Relaxed structures from a DFT study of vanadium (V, which isn't a vacancy) on Al's site in LaAlO3 (R-3c)

They can include metastable forms and reference structures, such as a clean host or a free molecule. Learned potentials proposed many of the starting structures, and made any amorphous part.

A periodic cell (Al15La16O48V, charge -2), relaxed in HSE06:
80
Lattice="-5.3688 3.0997 8.7405 -5.3688 -3.0997 -8.7405 0 -6.1993 8.7405" pbc="T T T"
La -5.419 -3.07 -5.505
O -4.19 -2.236 -3.41
O -5.344 -4.661 -3.249
O -6.856 -2.418 -3.156
Al -5.354 -3.095 -2.176
O -3.853 -3.742 -1.204
La -5.407 -6.249 -1.079
La -8.078 -1.542 -1.105
O -5.389 -1.547 -1.086
La -2.581 -1.49 -1.063
O -6.545 -3.981 -0.966
Al -2.689 -4.638 0.002
V -0.02 -0.01 0.008
O -4.199 -5.299 0.976
O -6.886 -0.657 0.959
O -8.04 -3.098 1.09
La -5.381 -3.087 1.071
O -2.648 -3.081 1.096
O -1.612 -0.596 1.099
O -5.421 -7.679 1.2
O -6.888 -5.482 1.238
O -9.511 -0.918 1.306
O -4.238 -0.883 1.253
Al -5.389 -6.16 2.217
Al -8.039 -1.554 2.206
Al -2.717 -1.546 2.216
O -6.539 -2.219 3.138
O -3.882 -6.86 3.172
O -1.177 -2.199 3.17
La -8.073 -4.658 3.286
La -2.668 -4.661 3.272
O -5.39 -4.638 3.296
O -8.054 0.007 3.288
La -5.386 0.031 3.27
O -2.74 -0.001 3.323
O -6.585 -7.029 3.436
O -9.211 -2.444 3.439
O -3.857 -2.448 3.416
Al -2.694 -7.745 4.372
Al -5.377 -3.096 4.374
Al -0.008 -3.093 4.375
O -6.898 -3.746 5.33
O -1.541 -3.745 5.311
O -4.169 0.835 5.307
O -8.026 -6.191 5.439
La -5.366 -6.222 5.48
O -2.707 -6.195 5.452
O -5.363 -1.556 5.453
La -8.086 -1.523 5.473
La -2.675 -1.527 5.458
O -9.579 -3.988 5.586
O -4.215 -3.971 5.611
O -6.87 0.666 5.564
Al -8.04 -4.639 6.539
Al -2.714 -4.636 6.539
Al -5.359 -0.029 6.524
O -1.243 -5.286 7.435
O -6.521 -5.302 7.502
O -3.862 -0.708 7.509
O -5.31 1.505 7.516
O -8.093 -3.095 7.65
O -9.154 -5.559 7.689
La -5.367 -3.097 7.672
O -2.706 -3.093 7.658
O -3.87 -5.528 7.791
O -6.547 -0.875 7.773
Al -5.376 -6.195 8.745
Al -2.689 -1.545 8.743
O -4.203 -2.212 9.711
La -8.14 -4.687 9.815
O -5.37 -4.639 9.835
La -5.338 0.061 9.823
La -2.679 -4.642 9.854
O -6.895 -2.439 9.95
Al -5.395 -3.089 10.924
O -3.895 -3.765 11.906
O -5.407 -1.527 11.998
O -6.566 -3.951 12.15
Al -2.693 -4.645 13.116
La -5.338 -3.123 14.243

A periodic cell (Al15La16O48V, charge -2, net moment 2 μB), relaxed in HSE06 with forces of up to 0.12 eV/Å left:
80
Lattice="-5.3688 3.0997 8.7405 -5.3688 -3.0997 -8.7405 0 -6.1993 8.7405" pbc="T T T"
La -5.377 -3.078 -5.491
O -4.199 -2.228 -3.41
O -5.366 -4.642 -3.274
O -6.877 -2.413 -3.14
Al -5.374 -3.093 -2.183
O -3.87 -3.756 -1.213
La -5.381 -6.215 -1.073
La -8.086 -1.536 -1.093
O -5.384 -1.544 -1.089
La -2.65 -1.531 -1.084
O -6.554 -3.974 -0.971
Al -2.691 -4.642 0.003
V -0.011 0.001 0.004
O -6.896 -0.658 0.948
O -4.189 -5.291 0.979
O -1.644 -0.678 1.005
O -8.034 -3.099 1.091
La -5.383 -3.096 1.08
O -2.678 -3.103 1.101
O -5.366 -7.644 1.161
O -6.887 -5.491 1.233
O -9.528 -0.943 1.326
O -4.25 -0.889 1.253
Al -5.376 -6.161 2.21
Al -8.043 -1.559 2.208
Al -2.717 -1.553 2.204
O -6.536 -2.211 3.141
O -1.163 -2.206 3.14
O -3.867 -6.851 3.175
La -8.072 -4.651 3.281
O -5.387 -4.637 3.291
La -2.675 -4.647 3.267
O -8.056 0.009 3.288
La -5.38 0.022 3.274
O -2.71 0.002 3.301
O -6.565 -7.048 3.428
O -3.859 -2.434 3.423
O -9.205 -2.446 3.455
Al -2.691 -7.743 4.374
Al -5.378 -3.095 4.374
Al -0.007 -3.093 4.374
O -6.896 -3.755 5.327
O -1.548 -3.74 5.293
O -4.186 0.861 5.319
O -8.043 -6.189 5.448
La -5.371 -6.21 5.474
O -2.695 -6.194 5.457
O -5.365 -1.552 5.455
La -8.076 -1.539 5.48
La -2.682 -1.536 5.465
O -9.591 -3.98 5.609
O -4.215 -3.975 5.606
O -6.884 0.664 5.57
Al -8.037 -4.635 6.546
Al -2.708 -4.629 6.539
Al -5.375 -0.028 6.536
O -1.222 -5.242 7.421
O -6.503 -5.297 7.496
O -3.864 -0.696 7.513
O -8.075 -3.084 7.649
O -5.382 1.457 7.582
O -9.112 -5.507 7.748
La -5.367 -3.09 7.667
O -2.716 -3.088 7.656
O -3.855 -5.528 7.801
O -6.561 -0.897 7.768
Al -5.376 -6.193 8.744
Al -2.691 -1.543 8.744
O -4.198 -2.212 9.717
La -8.095 -4.654 9.833
La -2.666 -4.652 9.841
O -5.367 -4.642 9.838
La -5.372 0.033 9.818
O -6.881 -2.43 9.96
Al -5.377 -3.093 10.93
O -3.876 -3.775 11.888
O -5.387 -1.543 12.02
O -6.553 -3.959 12.156
Al -2.691 -4.643 13.114
La -5.376 -3.109 14.238

A periodic cell (Al15La16O48V, charge -2, net moment 2 μB), relaxed in HSE06 with forces of up to 0.15 eV/Å left:
80
Lattice="-5.3688 3.0997 8.7405 -5.3688 -3.0997 -8.7405 0 -6.1993 8.7405" pbc="T T T"
La -5.365 -3.084 -5.496
Al -2.685 -1.55 -4.369
O -4.129 -2.272 -3.36
O -6.804 -2.512 -3.291
O -5.254 -4.721 -3.176
Al -5.369 -3.101 -2.185
O -5.496 -1.49 -1.181
La -5.36 -6.205 -1.083
O -3.925 -3.676 -1.079
La -8.075 -1.518 -1.081
La -2.657 -1.532 -1.076
O -6.609 -3.944 -1.017
Al -2.685 -4.65 0.001
Al -5.37 0 0.001
V -0.001 0 0.001
O -4.125 -5.343 1.019
O -6.825 -0.698 0.999
O -6.814 -5.63 1.064
La -5.381 -3.113 1.078
O -9.442 -1.083 1.144
O -4.181 -0.984 1.114
O -1.574 -0.737 1.053
O -7.887 -3.198 1.213
O -2.575 -3.18 1.194
O -5.206 -7.737 1.292
Al -5.368 -6.169 2.211
Al -8.032 -1.568 2.205
Al -2.716 -1.564 2.207
O -5.512 -4.563 3.174
O -8.19 0.083 3.171
O -2.819 0.061 3.207
O -3.925 -6.736 3.341
La -8.062 -4.654 3.278
La -2.664 -4.643 3.278
O -6.588 -2.101 3.296
O -1.226 -2.128 3.284
La -5.366 0.034 3.269
O -6.622 -7.021 3.369
O -9.261 -2.41 3.4
O -3.913 -2.406 3.38
Al -5.37 -3.1 4.371
Al -0.001 -3.1 4.371
Al -2.685 1.55 4.371
O -1.478 -3.789 5.343
O -4.152 -4.099 5.446
O -6.826 -3.794 5.362
O -6.815 0.537 5.401
O -4.117 0.821 5.373
O -7.92 -6.261 5.535
La -5.374 -6.234 5.473
O -9.513 -4.072 5.458
La -8.076 -1.557 5.464
La -2.678 -1.546 5.464
O -2.549 -6.282 5.571
O -5.228 -1.637 5.568
Al -8.023 -4.636 6.535
Al -2.708 -4.632 6.538
Al -5.372 -0.031 6.532
O -8.164 -3.02 7.548
O -2.852 -3.002 7.53
O -5.532 1.537 7.451
O -6.558 -5.216 7.628
O -1.297 -5.116 7.598
O -9.164 -5.462 7.69
O -3.914 -5.503 7.743
La -5.358 -3.087 7.665
O -6.614 -0.858 7.723
O -3.925 -0.57 7.678
Al -2.685 -1.55 8.742
La -8.081 -4.668 9.819
La -2.665 -4.682 9.823
O -6.814 -2.523 9.821
O -4.131 -2.256 9.759
La -5.379 0.006 9.825
O -5.242 -4.71 9.924
Al -5.37 -3.099 10.927
O -5.486 -1.48 11.918
O -3.936 -3.688 12.033
O -6.61 -3.928 12.103
La -5.374 -3.116 14.24

A periodic cell (Al15La16O48V, charge +2), relaxed in DD-RSH-CAM:
80
Lattice="-5.3688 3.0997 8.7405 -5.3688 -3.0997 -8.7405 0 -6.1993 8.7405" pbc="T T T"
La -5.369 -3.097 -5.394
Al -2.685 -1.55 -4.369
O -5.212 -4.643 -3.283
O -6.784 -2.452 -3.276
O -4.098 -2.186 -3.267
Al -5.369 -3.099 -2.184
La -5.359 -6.125 -1.115
O -6.651 -3.998 -1.105
O -3.963 -3.766 -1.094
La -7.995 -1.593 -1.113
O -5.505 -1.558 -1.083
La -2.753 -1.578 -1.115
Al -2.686 -4.65 0.001
Al -5.37 0 0.001
V -0.001 -0.001 -0.001
O -5.185 -7.792 1.052
O -6.771 -5.572 1.08
O -4.1 -5.288 1.11
O -7.898 -3.088 1.089
La -5.37 -3.101 1.108
O -2.514 -3.069 1.069
O -9.525 -0.899 1.061
O -4.096 -0.899 1.1
O -6.808 -0.636 1.09
O -1.384 -0.581 1.076
Al -5.371 -6.171 2.207
Al -8.028 -1.564 2.207
Al -2.71 -1.566 2.207
O -6.632 -7.129 3.252
O -3.957 -6.845 3.273
O -5.544 -4.654 3.29
La -8.05 -4.639 3.285
La -2.695 -4.648 3.285
O -9.322 -2.464 3.263
O -3.952 -2.482 3.269
O -6.627 -2.187 3.281
O -1.262 -2.181 3.264
O -8.228 -0.009 3.272
La -5.364 -0.009 3.283
O -2.845 -0.012 3.284
Al -5.37 -3.1 4.37
Al -0.001 -3.1 4.372
Al -2.685 1.549 4.371
O -5.195 -1.546 5.45
O -7.895 -6.189 5.46
La -5.376 -6.193 5.458
O -2.511 -6.19 5.471
O -9.478 -4.018 5.48
O -4.113 -4.013 5.46
O -6.786 -3.717 5.472
O -1.418 -3.734 5.481
La -8.045 -1.552 5.458
La -2.692 -1.562 5.457
O -6.782 0.645 5.468
O -4.108 0.928 5.491
Al -8.028 -4.633 6.534
Al -2.713 -4.636 6.535
Al -5.369 -0.031 6.535
O -6.644 -5.3 7.643
La -5.368 -3.099 7.632
O -6.639 -0.914 7.633
O -9.354 -5.617 7.668
O -3.932 -5.564 7.653
O -1.215 -5.299 7.682
O -8.224 -3.133 7.674
O -2.84 -3.111 7.653
O -3.967 -0.628 7.662
O -5.553 1.592 7.69
Al -2.685 -1.55 8.742
O -5.234 -4.641 9.825
O -6.776 -2.435 9.835
O -4.089 -2.202 9.845
La -7.985 -4.623 9.859
La -2.743 -4.606 9.857
La -5.378 -0.074 9.859
Al -5.37 -3.1 10.927
O -6.64 -4.014 12.009
O -3.957 -3.75 12.02
O -5.53 -1.557 12.026
La -5.371 -3.1 14.136

A periodic cell (Al15La16O48V, charge +1, net moment 1 μB), relaxed in DD-RSH-CAM:
80
Lattice="-5.3688 3.0997 8.7405 -5.3688 -3.0997 -8.7405 0 -6.1993 8.7405" pbc="T T T"
La -5.377 -3.093 -5.42
Al -2.686 -1.55 -4.369
O -5.2 -4.637 -3.292
O -6.785 -2.458 -3.277
O -4.099 -2.174 -3.26
Al -5.367 -3.1 -2.184
La -5.353 -6.138 -1.1
O -6.644 -4.016 -1.11
O -3.958 -3.755 -1.093
La -8.014 -1.577 -1.118
O -5.525 -1.563 -1.079
La -2.725 -1.574 -1.101
Al -2.685 -4.65 0.001
Al -5.37 -0.001 0.001
V -0.001 0 0.001
O -5.155 -7.711 1.078
O -6.783 -5.56 1.088
O -4.097 -5.248 1.125
O -7.893 -3.078 1.076
La -5.378 -3.103 1.106
O -2.505 -3.073 1.063
O -9.518 -0.911 1.07
O -4.126 -0.915 1.111
O -6.818 -0.615 1.089
O -1.448 -0.582 1.136
Al -5.367 -6.181 2.199
Al -8.04 -1.557 2.197
Al -2.703 -1.556 2.199
O -6.637 -7.141 3.25
O -3.949 -6.82 3.296
O -5.559 -4.658 3.3
La -8.047 -4.639 3.281
La -2.687 -4.648 3.287
O -9.325 -2.475 3.251
O -3.951 -2.499 3.263
O -6.627 -2.177 3.278
O -1.266 -2.187 3.277
O -8.248 -0.006 3.268
La -5.367 0 3.287
O -2.873 -0.02 3.313
Al -5.37 -3.1 4.371
Al -0.001 -3.099 4.371
Al -2.685 1.55 4.371
O -7.865 -6.179 5.429
O -5.18 -1.543 5.443
O -6.79 0.62 5.446
La -5.37 -6.199 5.457
O -2.489 -6.193 5.474
O -9.473 -4.014 5.464
O -4.113 -4.021 5.466
O -6.788 -3.7 5.48
O -1.414 -3.727 5.491
La -8.054 -1.552 5.457
La -2.688 -1.562 5.461
O -4.101 0.94 5.492
Al -8.036 -4.644 6.543
Al -2.7 -4.643 6.545
Al -5.372 -0.019 6.543
O -9.292 -5.618 7.605
O -6.613 -5.285 7.631
La -5.364 -3.098 7.638
O -6.643 -0.951 7.617
O -3.921 -5.583 7.654
O -1.221 -5.29 7.671
O -8.235 -3.127 7.679
O -2.848 -3.122 7.666
O -3.957 -0.64 7.654
O -5.585 1.512 7.665
Al -2.685 -1.551 8.741
La -8.018 -4.625 9.842
O -5.215 -4.638 9.822
O -6.781 -2.445 9.837
La -5.388 -0.061 9.842
La -2.725 -4.623 9.859
O -4.096 -2.183 9.852
Al -5.372 -3.1 10.927
O -6.64 -4.026 12.001
O -3.953 -3.741 12.018
O -5.538 -1.563 12.034
La -5.359 -3.108 14.161

A periodic cell (Al15La16O48V, net moment 2 μB), relaxed in DD-RSH-CAM:
80
Lattice="-5.3688 3.0997 8.7405 -5.3688 -3.0997 -8.7405 0 -6.1993 8.7405" pbc="T T T"
La -5.372 -3.1 -5.459
Al -2.685 -1.55 -4.369
O -5.197 -4.637 -3.288
O -6.788 -2.462 -3.278
O -4.104 -2.17 -3.261
Al -5.369 -3.096 -2.188
La -5.367 -6.166 -1.097
O -6.636 -4.023 -1.109
O -3.951 -3.736 -1.094
La -8.039 -1.565 -1.09
O -5.544 -1.559 -1.083
La -2.702 -1.557 -1.093
Al -2.685 -4.65 0.001
Al -5.369 0 0.001
V -0.001 0 0.001
O -5.133 -7.683 1.112
O -6.792 -5.58 1.075
O -4.1 -5.229 1.125
O -7.853 -3.11 1.099
La -5.372 -3.102 1.104
O -2.491 -3.079 1.063
O -9.466 -0.995 1.123
O -4.138 -0.931 1.109
O -6.807 -0.611 1.091
O -1.488 -0.593 1.145
Al -5.364 -6.184 2.194
Al -8.045 -1.562 2.196
Al -2.7 -1.554 2.196
O -6.636 -7.149 3.252
O -3.944 -6.803 3.31
La -8.054 -4.652 3.28
O -5.575 -4.657 3.291
La -2.682 -4.651 3.283
O -9.295 -2.501 3.292
O -3.936 -2.508 3.266
O -6.616 -2.159 3.281
O -1.247 -2.179 3.268
O -8.251 0 3.276
La -5.37 0.006 3.283
O -2.888 -0.022 3.318
Al -5.37 -3.1 4.371
Al -0.001 -3.1 4.371
Al -2.685 1.549 4.371
O -7.852 -6.177 5.424
O -1.445 -3.698 5.449
O -6.796 0.602 5.432
La -5.368 -6.207 5.459
O -2.488 -6.2 5.466
O -9.492 -4.022 5.474
O -4.123 -4.04 5.462
O -6.802 -3.693 5.477
La -8.059 -1.55 5.458
O -5.165 -1.543 5.452
La -2.685 -1.544 5.461
O -4.104 0.95 5.49
Al -8.04 -4.645 6.546
Al -2.694 -4.638 6.547
Al -5.375 -0.016 6.548
O -9.25 -5.608 7.597
O -6.601 -5.27 7.632
O -1.273 -5.204 7.62
La -5.368 -3.098 7.641
O -2.886 -3.089 7.643
O -6.64 -0.971 7.616
O -5.607 1.482 7.631
O -3.933 -5.589 7.651
O -8.248 -3.12 7.679
O -3.948 -0.621 7.667
Al -2.685 -1.55 8.741
La -8.037 -4.64 9.834
O -5.196 -4.641 9.826
La -2.702 -4.638 9.831
O -6.788 -2.462 9.837
La -5.37 -0.036 9.839
O -4.103 -2.177 9.852
Al -5.37 -3.104 10.93
O -6.635 -4.03 12.004
O -3.951 -3.737 12.021
O -5.543 -1.563 12.03
La -5.368 -3.1 14.204

A periodic cell (Al15La16O48V, charge -1, net moment 3 μB), relaxed in DD-RSH-CAM:
80
Lattice="-5.3688 3.0997 8.7405 -5.3688 -3.0997 -8.7405 0 -6.1993 8.7405" pbc="T T T"
La -5.372 -3.097 -5.508
Al -2.685 -1.55 -4.369
O -5.193 -4.637 -3.287
O -6.788 -2.464 -3.278
O -4.101 -2.168 -3.254
Al -5.369 -3.099 -2.186
La -5.373 -6.207 -1.079
O -6.628 -4.041 -1.11
O -3.945 -3.723 -1.09
O -5.56 -1.561 -1.082
La -8.06 -1.544 -1.077
La -2.676 -1.545 -1.077
Al -2.685 -4.65 0.001
Al -5.37 0 0.001
V -0.001 0 0.001
O -6.798 -5.59 1.07
O -4.098 -5.202 1.14
O -7.824 -3.127 1.111
La -5.369 -3.101 1.09
O -2.479 -3.083 1.06
O -4.163 -0.943 1.118
O -6.805 -0.599 1.091
O -5.101 -7.633 1.151
O -9.429 -1.049 1.159
O -1.556 -0.588 1.183
Al -5.363 -6.173 2.204
Al -8.035 -1.569 2.205
Al -2.71 -1.557 2.204
O -6.64 -7.162 3.247
O -3.943 -6.779 3.336
La -8.07 -4.666 3.277
O -5.599 -4.654 3.293
La -2.661 -4.655 3.28
O -9.275 -2.517 3.316
O -3.93 -2.529 3.265
O -1.235 -2.173 3.265
O -6.603 -2.142 3.285
O -8.259 0.007 3.277
La -5.375 0.024 3.277
O -2.914 -0.033 3.346
Al -5.37 -3.1 4.371
Al -0.001 -3.1 4.371
Al -2.685 1.55 4.371
O -7.825 -6.167 5.396
O -1.464 -3.683 5.426
O -5.14 -1.546 5.45
O -6.796 0.579 5.407
La -5.364 -6.224 5.465
O -2.479 -6.207 5.466
O -4.137 -4.057 5.457
O -9.504 -4.027 5.478
O -6.809 -3.671 5.477
La -8.078 -1.545 5.463
La -2.668 -1.534 5.465
O -4.099 0.962 5.495
Al -8.029 -4.643 6.538
Al -2.704 -4.63 6.537
Al -5.377 -0.027 6.539
O -9.184 -5.612 7.559
O -6.577 -5.256 7.624
O -1.31 -5.151 7.583
O -2.915 -3.073 7.632
O -6.642 -0.999 7.602
O -5.638 1.433 7.591
O -3.934 -5.601 7.651
O -8.261 -3.117 7.682
La -5.37 -3.099 7.653
O -3.941 -0.61 7.672
Al -2.685 -1.55 8.742
La -8.063 -4.655 9.82
La -2.679 -4.655 9.819
O -5.179 -4.639 9.824
O -6.795 -2.477 9.832
La -5.366 0.007 9.821
O -4.111 -2.159 9.853
Al -5.37 -3.101 10.929
O -6.638 -4.033 11.997
O -3.952 -3.736 12.02
O -5.547 -1.563 12.029
La -5.367 -3.102 14.25

A periodic cell (Al15La16O48V, charge -2), relaxed in DD-RSH-CAM with forces of up to 0.14 eV/Å left:
80
Lattice="-5.3688 3.0997 8.7405 -5.3688 -3.0997 -8.7405 0 -6.1993 8.7405" pbc="T T T"
La -5.383 -3.084 -5.467
O -4.18 -2.236 -3.392
O -5.363 -4.65 -3.262
O -6.858 -2.414 -3.16
Al -5.371 -3.095 -2.183
O -3.88 -3.77 -1.204
La -5.393 -6.197 -1.095
La -8.047 -1.543 -1.096
O -5.377 -1.545 -1.091
La -2.687 -1.529 -1.098
O -6.565 -3.956 -0.971
Al -2.691 -4.643 0.003
O -4.186 -5.326 0.976
O -6.872 -0.678 0.966
O -1.576 -0.657 1.001
O -8.032 -3.112 1.109
La -5.378 -3.091 1.091
O -2.68 -3.095 1.099
O -5.388 -7.717 1.159
O -6.873 -5.51 1.212
O -4.211 -0.869 1.23
O -9.523 -0.929 1.29
Al -5.381 -6.179 2.2
Al -8.047 -1.556 2.206
Al -2.704 -1.547 2.195
O -3.885 -6.866 3.174
O -6.551 -2.217 3.161
O -1.177 -2.208 3.151
La -8.065 -4.647 3.286
O -5.386 -4.635 3.276
La -2.682 -4.643 3.276
O -8.057 0.009 3.288
La -5.376 0.015 3.275
O -2.71 0.008 3.289
O -6.579 -7.034 3.419
O -9.224 -2.43 3.441
O -3.874 -2.417 3.407
Al -2.693 -7.743 4.373
Al -5.376 -3.094 4.374
Al -0.007 -3.093 4.374
O -6.88 -3.773 5.338
O -1.529 -3.756 5.307
O -4.175 0.848 5.331
O -8.045 -6.197 5.461
La -5.375 -6.203 5.473
O -2.698 -6.196 5.459
O -5.366 -1.551 5.471
La -8.069 -1.545 5.472
La -2.688 -1.54 5.46
O -9.575 -3.979 5.597
O -4.2 -3.97 5.587
O -6.867 0.68 5.572
Al -2.704 -4.631 6.541
Al -5.371 -0.008 6.548
Al -8.048 -4.641 6.552
O -6.542 -5.318 7.518
O -1.226 -5.264 7.45
O -3.878 -0.677 7.536
O -8.071 -3.091 7.648
O -2.716 -3.076 7.64
O -5.363 1.533 7.587
La -5.374 -3.093 7.655
O -9.178 -5.527 7.75
O -3.879 -5.508 7.783
O -6.565 -0.857 7.774
Al -5.376 -6.193 8.744
V -0.008 -6.194 8.744
Al -2.691 -1.544 8.744
O -4.186 -2.233 9.719
La -8.064 -4.656 9.843
O -5.375 -4.642 9.84
La -2.702 -4.644 9.846
La -5.357 0.005 9.843
O -6.872 -2.416 9.952
Al -5.381 -3.091 10.931
O -3.895 -3.774 11.908
O -5.389 -1.537 12.01
O -6.574 -3.951 12.137
Al -2.692 -4.644 13.114
La -5.37 -3.1 14.21

A periodic cell (Al15La16O48V, charge -2, net moment 2 μB), relaxed in DD-RSH-CAM:
80
Lattice="-5.3688 3.0997 8.7405 -5.3688 -3.0997 -8.7405 0 -6.1993 8.7405" pbc="T T T"
La -5.374 -3.08 -5.489
O -4.194 -2.236 -3.407
O -5.368 -4.646 -3.268
O -6.872 -2.41 -3.144
Al -5.375 -3.093 -2.183
O -3.876 -3.76 -1.21
La -5.377 -6.213 -1.075
La -8.084 -1.535 -1.09
O -5.381 -1.543 -1.094
La -2.662 -1.536 -1.085
O -6.557 -3.967 -0.969
Al -2.692 -4.643 0.003
O -6.891 -0.664 0.95
O -4.184 -5.297 0.98
O -1.647 -0.696 1
O -8.035 -3.108 1.101
La -5.385 -3.093 1.082
O -2.687 -3.111 1.107
O -5.366 -7.642 1.176
O -6.882 -5.49 1.226
O -4.249 -0.886 1.249
O -9.52 -0.952 1.327
Al -5.376 -6.161 2.21
Al -8.045 -1.559 2.209
Al -2.717 -1.552 2.201
O -6.544 -2.212 3.15
O -1.168 -2.21 3.145
O -3.87 -6.848 3.184
La -8.072 -4.655 3.28
O -5.384 -4.63 3.282
La -2.675 -4.644 3.271
O -8.055 0.015 3.282
La -5.381 0.024 3.273
O -2.703 0.008 3.295
O -6.571 -7.039 3.429
O -3.864 -2.421 3.422
O -9.209 -2.445 3.454
Al -2.692 -7.743 4.374
Al -5.376 -3.093 4.374
Al -0.007 -3.093 4.374
O -6.888 -3.766 5.326
O -1.543 -3.742 5.293
O -4.18 0.852 5.318
O -8.049 -6.195 5.453
La -5.371 -6.211 5.474
O -2.697 -6.202 5.465
O -5.368 -1.557 5.466
La -8.077 -1.543 5.477
La -2.68 -1.532 5.468
O -9.584 -3.977 5.603
O -4.208 -3.975 5.597
O -6.882 0.661 5.563
Al -8.035 -4.635 6.547
Al -2.707 -4.628 6.538
Al -5.376 -0.026 6.537
O -1.232 -5.235 7.42
O -6.503 -5.3 7.499
O -3.87 -0.697 7.522
O -8.065 -3.076 7.64
O -2.716 -3.079 7.647
O -5.386 1.456 7.571
O -9.105 -5.491 7.747
La -5.367 -3.094 7.665
O -3.861 -5.523 7.798
O -6.568 -0.89 7.768
Al -5.376 -6.193 8.744
V -0.007 -6.193 8.744
Al -2.691 -1.544 8.744
O -4.195 -2.22 9.717
La -8.09 -4.651 9.833
La -2.668 -4.652 9.838
O -5.371 -4.644 9.841
La -5.375 0.026 9.822
O -6.876 -2.427 9.957
Al -5.377 -3.094 10.93
O -3.88 -3.777 11.892
O -5.384 -1.541 12.015
O -6.558 -3.951 12.154
Al -2.692 -4.643 13.114
La -5.377 -3.107 14.237

A periodic cell (Al15La16O48V, charge -2, net moment 2 μB), relaxed in DD-RSH-CAM with forces of up to 0.17 eV/Å left:
80
Lattice="-5.3688 3.0997 8.7405 -5.3688 -3.0997 -8.7405 0 -6.1993 8.7405" pbc="T T T"
La -5.365 -3.084 -5.49
Al -2.685 -1.55 -4.369
O -4.128 -2.276 -3.36
O -6.8 -2.507 -3.29
O -5.258 -4.72 -3.175
Al -5.369 -3.101 -2.184
O -5.491 -1.49 -1.183
La -5.36 -6.203 -1.083
O -3.929 -3.682 -1.08
La -8.071 -1.52 -1.082
La -2.661 -1.534 -1.078
O -6.611 -3.939 -1.017
Al -2.685 -4.65 0.001
Al -5.37 0 0.001
V -0.001 0 0
O -4.122 -5.346 1.018
O -6.822 -0.702 0.999
O -6.811 -5.624 1.064
La -5.38 -3.111 1.078
O -9.434 -1.083 1.149
O -4.18 -0.977 1.113
O -1.579 -0.748 1.056
O -7.892 -3.2 1.212
O -2.582 -3.183 1.195
O -5.21 -7.731 1.298
Al -5.366 -6.171 2.211
Al -8.033 -1.569 2.204
Al -2.717 -1.563 2.206
O -5.504 -4.564 3.175
O -8.186 0.083 3.171
O -2.814 0.064 3.207
O -3.926 -6.742 3.343
La -8.062 -4.655 3.278
La -2.665 -4.644 3.28
O -6.593 -2.111 3.296
O -1.23 -2.134 3.286
La -5.368 0.03 3.27
O -6.625 -7.016 3.372
O -9.265 -2.407 3.401
O -3.917 -2.399 3.38
Al -5.37 -3.1 4.371
Al -0.001 -3.1 4.371
Al -2.685 1.55 4.371
O -1.474 -3.793 5.342
O -4.146 -4.089 5.446
O -6.822 -3.801 5.362
O -6.814 0.542 5.4
O -4.114 0.816 5.37
O -7.925 -6.263 5.535
La -5.372 -6.229 5.473
O -9.509 -4.065 5.457
La -8.073 -1.556 5.462
La -2.677 -1.545 5.464
O -2.554 -6.283 5.571
O -5.235 -1.637 5.567
Al -8.022 -4.636 6.536
Al -2.707 -4.631 6.538
Al -5.373 -0.03 6.531
O -5.529 1.53 7.445
O -8.157 -3.016 7.547
O -2.847 -3 7.53
O -6.559 -5.222 7.63
O -1.306 -5.117 7.593
O -9.16 -5.452 7.687
O -3.918 -5.498 7.743
La -5.359 -3.089 7.664
O -6.617 -0.854 7.724
O -3.928 -0.576 7.679
Al -2.685 -1.55 8.741
La -8.077 -4.665 9.821
La -2.668 -4.679 9.824
O -6.81 -2.518 9.822
O -4.129 -2.261 9.759
La -5.38 0.003 9.827
O -5.248 -4.71 9.925
Al -5.37 -3.099 10.927
O -5.481 -1.48 11.918
O -3.939 -3.693 12.033
O -6.611 -3.924 12.103
La -5.375 -3.116 14.233
